{"compound": "Cu₂SiSe₄", "space_group": "I4̄2m, #121", "system": "sulfur-on-selenium substitution, 1 out of 20", "method": "DFT (r2SCAN)", "average DOS within approximately ±0.4 eV of the Fermi level [states/eV per atom]": 0.687}
{"compound": "CdHgOSe", "space_group": "Pca2₁, #29", "system": "(100) facet, slab thickness = 16.7 Å", "method": "DFT (r2SCAN)", "specific surface energy [J/m2]": 0.39}
{"compound": "ordered In₀.₅Al₀.₅Sb", "space_group": "R3m, #160", "system": "(112̄0) facet, slab thickness = 6.7 Å", "method": "DFT (r2SCAN)", "IP [eV]": 5.00}
{"compound": "AgPdAuSn₄", "space_group": "P2/m, #10", "method": "MS-PBEl", "remark": "doubtful: it includes the strain energy of another functional's geometry", "formation enthalpy [eV/atom]": -0.27}
{"compound": "WPd2", "space_group": "I4/mmm", "system": "Mo substituting for W, 11.1% Mo", "method": "DFT (PBEsol)", "remark": "doubtful", "average DOS within approximately ±0.4 eV of the Fermi level [states/eV per atom]": 0.673}
{"compound": "BaZrO₃", "space_group": "I4/mcm, #140", "system": "bromine-on-oxygen substitution (6-fold site), 1 out of 24", "method": "hybrid DFT (HSE06)", "calculated widest band gap in the vicinity of the Fermi level [eV]": 4.420, "calculated ε(lowest unoccupied) − ε(highest occupied) [eV]": 0.000, "expt.": "undoped BaZrO3 (cubic perovskite, Pm-3m): band gap 5.33 eV"}
{"compound": "VPt2Se4Te2", "space_group": "C2/m", "system": "neutral V-on-Te antisite, 27-atom cell", "method": "r2SCAN+D3(BJ)", "average DOS within approximately ±0.4 eV of the Fermi level [states/eV per atom]": 0.396, "spin polarization near the Fermi level [%]": 47.27, "total spin moment ms of the cell [μB]": 7.29, "highest spin moment of any atom [μB]": 2.059}
{"compound": "InGa₅P₃As₃", "space_group": "Pmm2, #25", "system": "neutral vacant gallium site (next to 3 As and 1 P), vs. pure elements, 24 atoms/cell", "method": "DFT (r2SCAN)", "remark": "doubtful", "formation enthalpy [eV]": 3.94}
{"compound": "BSe", "space_group": "Fmm2, #42", "system": "two-dimensional structure, 1 layer thick", "method": "HISS", "remark": "doubtful", "electron effective mass [m0]": 0.42}
{"compound": "Sc₂RhGa₃", "space_group": "P6₃/mmc, #194", "system": "(101̄0) facet, slab thickness = 13.6 Å", "method": "r2SCAN+rVV10", "specific surface energy [J/m2]": 1.54}
{"compound": "Cs₂TaOCl₅", "space_group": "I4mm, #107", "system": "neutral vacant oxygen site, periodic cell with 36 atoms", "method": "DFT (PBEsol)", "remark": "doubtful: the moment doesn't fit the electron count, so bands are partly filled on this k-mesh", "total spin moment ms of the cell [μB]": 1.505, "highest spin moment of any atom [μB]": 0.730}
{"compound": "RuPt₁₄Pd", "space_group": "P4/mmm, #123", "system": "neutral vacant platinum site (site 2 of 5), vs. pure elements, 32 atoms/cell", "method": "r2SCAN+SOC", "remark": "doubtful: it includes the strain energy of another functional's geometry", "formation enthalpy [eV]": 1.02}
{"compound": "Ge₂Si₃C₃", "space_group": "Amm2, #38", "system": "neutral vacant silicon site (3-fold site), periodic cell with 32 atoms", "method": "DFT (PBEsol)", "mean outward relaxation of the nearest neighbours around the defect [Å]": -0.033, "greatest distance moved by any host atom [Å]": 2.038}
{"compound": "YNb₂B₆", "space_group": "P6/mmm, #191", "system": "(101̄0) facet, slab thickness = 9.4 Å", "method": "r2SCAN+SOC", "calculated band-gap energy [eV]": 0.00}
{"compound": "Fe₃Co", "space_group": "P4/nmm, #129", "method": "DFT (PBEsol)", "min. optical phonon freq. at Γ (imag. as negative) [cm^-1]": 114.7}
{"compound": "FrKCl₂", "space_group": "R3̄m, #166", "system": "(112̄0) facet, slab thickness = 9.3 Å", "method": "PBEsol+SOC", "electron affinity [eV]": 1.52}
{"compound": "W₃SeS₅", "space_group": "Cm, #8", "method": "DFT-LDA", "remark": "doubtful: it includes the strain energy of another functional's geometry", "alloy formation enthalpy from the R3m parent compounds WS₂ and WSe₂ [meV per atom]": 0.063}
{"compound": "NbW₃S₆Se₂", "space_group": "P3m1, #156", "system": "neutral vacant niobium site, periodic cell with 48 atoms", "method": "r2SCAN+D3(BJ)", "mean outward relaxation of the nearest neighbours around the defect [Å]": 0.040, "greatest distance moved by any host atom [Å]": 0.067}
{"compound": "CuCr₂S₄", "space_group": "Fd3̄m, #227", "method": "DFT (PBEsol)", "unit-cell parameter a [Å]": 9.686, "expt.": "a = 9.82 Å (polycrystal, X-ray diffraction)"}
{"compound": "U2SiGeO7N", "space_group": "P1", "system": "close pair", "method": "PBEsol+SOC", "remark": "doubtful: the moment doesn't fit the electron count, so bands are partly filled on this k-mesh", "total spin moment ms of the cell [μB]": 4.772, "highest spin moment of any atom [μB]": 1.372, "maximum on-site orbital magnetic moment (absolute value) [μB]": 1.790}
{"compound": "PbFAt", "space_group": "P4/nmm, #129", "system": "two-dimensional structure, 1 layer thick", "method": "r2SCAN+rVV10", "cleavage energy [J/m2]": 0.26}
{"compound": "In₃Al₃PAs₅", "space_group": "Pm, #6", "system": "zinc-on-aluminum substitution (next to 3 As and 1 P), 1 out of 6", "method": "DFT (PBEsol)", "substitution energy [eV]": 0.98}
{"compound": "FeCoPd₆", "space_group": "P4/mmm, #123", "system": "nickel-on-cobalt substitution, 1 out of 4", "method": "PET-OMat-S (machine-learned potential)", "substitution energy [eV]": -0.13}
{"compound": "Pd₄SiP", "space_group": "Fddd, #70", "system": "lead-on-silicon substitution, 1 out of 4", "method": "LAK", "average DOS within approximately ±0.4 eV of the Fermi level [states/eV per atom]": 0.478}